crystal; space group; system; method; remark; calculated least direct gap [eV]; observed
BaHgSe2; Pmc21; -; HSEsol; -; 1.60; band gap = 1.56 eV (optical diffuse reflectance spectroscopy)
ferroelectric LiTaO3; R3c; -; DFT-LDA; -; 3.86; smallest direct gap = 4.9 eV (298 K)
omeiite (OsAs2); Pnnm; on the r2SCAN structure; HSE06 with spin-orbit coupling; -; 1.51; -
LaSbS2Br2; P21/c, monoclinic; cell and ions relaxed in r2SCAN+rVV10; DD-RSH-CAM with spin-orbit coupling; -; 3.49; -
γ-CsPbI3; Pnma; -; vdW-DF2; -; 1.98; -
Cs2ZnGe3S8; P21/c; -; HSE06+D3; it relaxed far from the starting structure; 3.27; -
epsilon-iron monosilicide; P213, cubic; -; HSE06+D3; -; 0.44; smallest direct gap = 0.07 eV (cubic FeSi (B20), single crystal, 7 K, spectroscopic ellipsometry)
7M weberite calcium pyrotantalate; -; -; HSE; -; 5.03; -
kesterite-type copper zinc germanium sulfide; -; -; B3LYP; -; 2.03; band gap = 2.25 eV (single crystal, spectroscopic ellipsometry at room temperature)
Ga4SnS7 (gallium tin sulfide); Pc, monoclinic; with r2SCAN cell and atomic positions; r2SCANh; -; 3.51; band gap = 3.1 eV
scheelite-type barium molybdate; -; -; revPBE; -; 4.04; optical gap = 4.43 eV (at an unstated temperature, by optical absorption, on a single crystal)
Zn3P2S8; P-4n2, tetragonal; with r2SCAN cell and atomic positions; r2SCAN0; -; 4.38; band gap = 3.12 eV (optical)
beryllium hexaaluminate (BeAl6O10); P21/c, monoclinic; -; HSEsol; -; 7.54; -
KF; Fm-3m; on the r2SCAN structure; mTASK; -; 11.39; band gap = 11.0 eV (rock-salt, approximate)
hexagonal Na3Sb; P63/mmc; -; HSE06+D3; -; 1.29; band gap = 1.1 eV (α)
NdVO4; I41/amd; on the r2SCAN structure; B3LYP; 4f levels left out; 4.81; optical gap = 3.72 eV (zircon, single crystal, 298 K, UV-vis absorption)
BaV2O5(SeO3); Pnma, orthorhombic; with r2SCAN cell and atomic positions; r2SCANh; -; 3.01; band gap = 2.13 eV (powder, UV-vis diffuse reflectance)
potassium peroxide (K2O2); Cmce, orthorhombic; -; r2SCANh; -; 3.89; -
chromium(III) fluoride (CrF3); R-3c, rhombohedral; -; HSE06+D3; D3 may have made this false; 5.29; -
potassium nonahydridorhenate (K2ReH9); P-62m, hexagonal; with r2SCAN cell and atomic positions; HSE06 with spin-orbit coupling; -; 6.41; -
stephanite (Ag5SbS4); -; with r2SCAN cell and atomic positions; PBE0; -; 2.21; band gap = 1.6 eV (stephanite)
alpha-dysprosium(III) sulfide; -; with r2SCAN cell and atomic positions; r2SCANh; 4f levels left out; 1.59; band gap = 1.77 eV (orthorhombic)
La4FeSb2Se10; Pbcm, orthorhombic; cell and ions relaxed in r2SCAN+rVV10; r2SCAN0; -; 2.61; -
BaCuSeF; P4/nmm, tetragonal; with r2SCAN cell and atomic positions; CAM-B3LYP; -; 5.33; band gap = 3.0 eV (P4/nmm, 298 K, bulk, undoped)
Ba3NiTa2O9; P-3m1; -; r²SCAN; -; 3.15; -
calcium tungstate (CaWO4); I41/a, tetragonal; with r2SCAN cell and atomic positions; evGW0; -; 6.89; -
hematite (ferric oxide); -; -; optB88-vdW; -; 0.50; smallest direct gap = 2.58 eV (corundum, photoelectrochemical spectral response)
Pb4Ga4GeS12; P-421c; on the r2SCAN structure; G0W0 from PBE; -; 3.37; band gap = 2.35 eV (optical spectrum)
pyrochlore yttrium dititanate; Fd-3m, cubic; -; LAK; -; 3.42; -
thallium vanadium sulfide (Tl3VS4); I-43m, cubic; cell and ions relaxed in r2SCAN+rVV10; G0W0 from r2SCAN; -; 2.91; band gap = 1.76 eV (cubic, photoconductivity)
cubic boron antimonide; -; with r2SCAN cell and atomic positions; r2SCAN0; -; 4.25; -
lithium magnesium phosphate (LiMgPO4); Pnma, orthorhombic; -; HSEsol; -; 7.63; -